First-principles data

Pd4CaTe2 (space group P42/mnm, no. 136) (compare: mixture) was studied in DFT (PBEsol), where its volume in PBEsol equals 19.20 Å³ per atom and its formation energy in PBEsol equals -0.651 eV per atom.

ZnGa2O4 (space group Fd-3m) (temperature: 300) was studied in Boltzmann equation in PET-MAD, on a structure that the potential relaxed and DFT didn't, where its share of the lattice thermal conductivity that is tunnelling between modes at 300 K by the Boltzmann equation in a learned potential equals 3.67 %, its share of the heat-carrying phonons' scattering that is by four-phonon collisions at 300 K by the Boltzmann equation in a learned potential equals 3.7 %, its free path beyond which half of the heat is carried at 300 K by the Boltzmann equation in a learned potential equals 112.5 nm, its lattice thermal conductivity along a at 300 K by the Boltzmann equation in a learned potential equals 21.18 W/(m K), its lattice thermal conductivity along b at 300 K by the Boltzmann equation in a learned potential equals 21.18 W/(m K) and its lattice thermal conductivity along c at 300 K by the Boltzmann equation in a learned potential equals 21.18 W/(m K). Measurements on it find a thermal conductivity of 19.46 W/(m K) (polycrystal, 295 K) and a thermal conductivity of 22.1 W/(m K) (spinel, single crystal, 298 K).

FeBi2NaO6 (space group R3, no. 146) (temperature: 300) was studied in hybrid DFT (HSE06) (remark: without scattering by spins), where its lattice thermal conductivity in its best direction at 300 K by the Boltzmann equation in HSE06 equals 2.74 W/(m K), its mean lattice thermal conductivity with one isotope of each element at 300 K by the Boltzmann equation in HSE06 equals 2.67 W/(m K), its lattice thermal conductivity along a at 300 K by the Boltzmann equation in HSE06 equals 2.74 W/(m K), its lattice thermal conductivity along b at 300 K by the Boltzmann equation in HSE06 equals 2.74 W/(m K) and its lattice thermal conductivity along c at 300 K by the Boltzmann equation in HSE06 equals 2.52 W/(m K).

chromium aluminium carbide MAX phase (space group P63/mmc, no. 194) was studied in DFT (r2SCAN), where its largest atomic moment equals 1.32 μB, its magnetisation equals 0.00 T, its size of the spin polarisation at Fermi level equals 0.00 % and its lead of parallel spins over the best other order equals -76 meV per magnetic atom.